DFT results

Q: What does r2SCAN meta-GGA give for orthorhombic BN₃ScY (Imm2)?
A: The calculated direct gap Eg,dir is 1.150 eV.

Q: What does DFT-LDA give for orthorhombic As₂TaW (Pmm2) (-1% uniaxial strain along [001])?
A: The density of states within about 0.2 eV of the Fermi energy is 0.391 states/eV per atom and the avg. Fermi velocity vF is 4.720 10⁵ m/s.

Task: estimate the DFT (PBE) result for monoclinic InN₆Sc₅ (C2/m) (+0.8% biaxial strain in the (001) plane).
Answer: longest In–neighbour distance in the first coordination sphere 2.350 Å and strain along the (001) plane normal -0.524 %

Task: estimate the GFN1-xTB (tight binding) result for monoclinic IrNi₃Si₄ (Pm) (remark: doubtful: it relaxed to a cell whose proportions differ from the given one's by over 8%).
Answer: bulk modulus B0 111 GPa

Task: estimate the DFT (PBEsol) result for cubic hafnium silicate (F4̄3m) (on the lattice of TiSiO4).
Answer: lowest zone-center optical phonon frequency (negative if imaginary) -211.8 cm⁻¹, average electronic part of the relative permittivity 2.234, directionally averaged long-wavelength refractive index 1.495 and optical birefringence (extraordinary minus ordinary) 0.000
As measured, unstrained HfSiO4 (phase not stated) has an electronic permittivity of 3.8.

Task: estimate the DFT (PBEsol) result for triclinic La₃NbO₁₄TaY₃ (P1) (-0.8% biaxial strain in the (001) plane).
Answer: length of lattice vector a 6.448 Å, lattice parameter b 6.468 Å, lattice parameter c 7.642 Å, density 6.570 g/cc, mean nearest-neighbour (NN) spacing 2.092 Å and shortest O–X distance (X in the first shell) 1.966 Å

Task: estimate the PET-OMat-S (machine-learned potential) result for rhombohedral Al₅As₂P₃ (R3m).
Answer: second-order elastic constant C44 38.43 GPa, VRH Poisson's ratio 0.258, Vickers hardness (empirical model) 6.584 GPa, polycrystalline longitudinal sound velocity 6.828 km s⁻¹, aggregate shear-wave velocity VS 3.902 km s⁻¹ and ΘD (elastic) 461.4 K

Task: estimate the BLYP result for tetragonal cupric oxide (P4₂/mnm) (remark: without LO-TO splitting).
Answer: highest-frequency Γ mode without LO–TO splitting 486 cm⁻¹
As measured, CuO (monoclinic (tenorite), C2/c) has a highest zone-centre phonon of 625 cm⁻¹ (powder, 300 K, Raman spectroscopy).

Task: estimate the DFT (PBE) result for a freestanding sheet of MoSe₃TeW (+0.75% uniaxial strain in its plane, at right angles to a shortest lattice vector) (remark: doubtful).
Answer: ionization potential 5.3 eV

Q: What does r2SCAN meta-GGA give for orthorhombic Ag₆SiZn (Pmm2) (+0.75% biaxial strain in the (001) plane)?
A: The density of states within about 0.2 eV of the Fermi energy is 0.232 states/eV per atom, the strain energy Es is 0.828 meV per atom and the mean in-plane stress σ∥ (positive = tensile) is 1.108 GPa.

Task: estimate the DFT (PBE) result for rhombohedral FeIr (R3̄m) (-1.5% biaxial strain in the (0001) plane) (remark: doubtful: the average over energy may be far from the value at the Fermi level itself, and can even change the other way).
Answer: density of states within about 0.4 eV of the Fermi energy 0.847 states/eV per atom

Task: estimate the SevenNet-0 (machine-learned potential) result for orthorhombic MgO₂Pd (Pmna) (remark: without LO-TO splitting).
Answer: highest-frequency Γ mode without LO–TO splitting 562 cm⁻¹